DFT results

ordered Ge0.75Si0.25O2 [C2/m], neutral silicon vacancy (VSi), 48-atom cell, μi = μi(pure element) | r2SCAN meta-GGA | defect formation enthalpy ΔHf 15.6 eV
Ba2AlTaO6 [P4/mmm], neutral Ta vacancy, 40-atom cell, from the pure elements | DFT (PBE) | defect formation enthalpy ΔHf 14.6 eV
Ti, film with its surfaces parallel to the (10-10) planes, with a thickness of about 11 Å | DFT (PBE) | cell parameter a 2.831 Å | b 4.580 Å | mean NN distance 2.638 Å | z_max − z_min of the atomic positions 8.905 Å
hexagonal WC [P-6m2], Mo substituting for W, 25% Mo | DFT-LDA | average DOS within approximately ±0.4 eV of the Fermi level 0.178 states/eV per atom
BAlN2 [P-4m2], under -1% of biaxial strain in the (001) plane (on the ordered crystal's own axes) | PW91 | computed max. energy gap near EF 3.173 eV | computed occupied-unoccupied gap 3.173 eV
ordered Zr0.5Ti0.5O2 [P2/c] | HSE06 hybrid DFT | computed lowest direct band-gap energy E_dir 4.468 eV [measured: Zr0.5Ti0.5O2 (alloy, Pbcn): band gap 3.65 eV (diffuse reflectance at room temperature)]
In3Ni2 [P-3m1] | PW91 | average DOS within approximately ±0.2 eV of the Fermi level 0.322 states/eV per atom
GaAlO3 [Pm] | DFT-LDA (remark: doubtful: it includes the strain energy of another functional's geometry) | formation energy from the elements -2.7 eV per atom
B2 CoAl [Pm-3m], (110) surface, 8.0 Å film | DFT (PBEsol) | surface energy σ 2.4 J/m^2
ordered AlTe0.5Se0.5 [R3m] | PBE+D3(BJ) | cell parameter a 3.901 Å | length of lattice vector c 24.92 Å | D_calc 3.952 g/cc | mean NN distance 2.549 Å | mean interlayer distance 8.306 Å
Mg3Br4Cl2, sheet | PW91 | formation energy from the elements -1.7 eV per atom
GeSi5N8 [Pm], In substituting for Si (site 1 of 5), 1 in 10 | DFT (PBEsol) | cell parameter a 7.908 Å | b 2.996 Å | length of lattice vector c 7.852 Å | mean dopant–neighbour distance over the 4 closest atoms 2.008 Å | relative change in volume per atom 4.766 %
Al6Cu3IrRu4 [Amm2] | DFT-LDA | average DOS within approximately ±0.4 eV of the Fermi level 0.502 states/eV per atom
Nb2SC MAX phase [P6_3/mmc], (11-20) facet, slab thickness = 8.2 Å | DFT (PBE) | average DOS within approximately ±0.2 eV of the Fermi level 0.523 states/eV per atom
VS2 [P-3m1], ultrathin sheet, 1-layer | PBE+D3(BJ) | mean NN distance 2.344 Å | z_max − z_min of the atomic positions 2.964 Å | cell parameter a 3.145 Å
ordered GaP0.2As0.8 [R3m], iron replacing gallium (FeGa) (site 3 of 5), substituted fraction x = 1/15 | r²SCANh (remark: doubtful: the moment doesn't fit the electron count, so bands are partly filled on this k-mesh) | computed max. energy gap near EF 0.222 eV | computed occupied-unoccupied gap 0.000 eV | net spin magnetization integrated over the cell 4 Bohr magnetons | maximum atom-resolved spin moment 3.342 Bohr magnetons [measured: undoped GaP0.2As0.8 (alloy, F-43m): band gap 1.65 eV (300 K, direct, electroreflectance)]
Li4H4SeSO10 [P1] | PBE+D3(BJ) | CBM effective mass 1.19 m₀
AlSc2N3 [Cmc2_1], (100) facet, slab thickness = 10.6 Å | DFT (PBEsol) | ionisation energy 2.8 eV
D024 Ni3Ti, (0001) facet, slab thickness = 14.6 Å | r²SCAN+rVV10 | work function Φ 5.2 eV
B2NP [R3m], (11-20) facet, slab thickness = 5.8 Å | optB88-vdW | ionisation energy 5.6 eV
AlGaNP [P3m1], oxygen replacing nitrogen (ON) (next to 4 Ga), 12.5% O-doped, under +0.8% (0001) epitaxial strain | DFT (PBE) | cell parameter a 3.548 Å | length of lattice vector c 11.65 Å | mean dopant–neighbour distance over the 4 closest atoms 2.165 Å | relative change in volume per atom -0.099 %
α-Pt2Si, (101) facet, slab thickness = 9.8 Å | r2SCAN meta-GGA | work function Φ 5.0 eV [measured: Pt2Si (I4/mmm): work function 5.6 eV (approximate mid-value of reported values)]
CoPdO2 delafossite, (11-20) facet, slab thickness = 4.2 Å | DFT (PBEsol) | magnetic moment 0.3 μ_B/atom
TiZrHfN3 [P3m1] | PW91 | average DOS within approximately ±0.4 eV of the Fermi level 0.349 states/eV per atom
MgHgI4 [P21/m], neutral Mg vacancy, 24-atom cell | HSE06@PBE | computed max. energy gap near EF 2.342 eV | computed occupied-unoccupied gap 2.342 eV
GaN, film with its surfaces parallel to the (110) planes, ~8 Å thick, outermost Ga replaced by Al | DFT (PBE) | mean NN distance 1.888 Å | z_max − z_min of the atomic positions 6.331 Å | substituent–host NN distance in the slab 1.809 Å
D022 VNi3 [I4/mmm], neutral H interstitial, 36-atom cell | DFT (PBE) | average DOS within approximately ±0.4 eV of the Fermi level 0.835 states/eV per atom
β-cristobalite SiO2 [I-42d], (110) facet, slab thickness = 8.8 Å | RPBE+D3 | ionisation energy 7.8 eV [measured: SiO2 (amorphous): ionisation energy 9.4 eV]
VInC2 [R3m], (11-20) facet, slab thickness = 8.5 Å | DFT (PBEsol) | computed electronic band gap 0.2 eV
PtAgCu2 [Pmm2], (110) surface, 4.4 Å film | r2SCAN meta-GGA | mean NN distance 2.591 Å | slab thickness between the outermost nuclei 2.512 Å | shortest interatomic distance 2.543 Å
SnSrN2 [P4/nmm], (100) facet, slab thickness = 6.0 Å | TPSS (remark: doubtful: it includes the strain energy of another functional's geometry) | surface energy σ 0.9 J/m^2
TaBaS3 [P6_3/mmc], (10-10) facet, slab thickness = 11.7 Å | DFT (PBEsol) | work function Φ 3.0 eV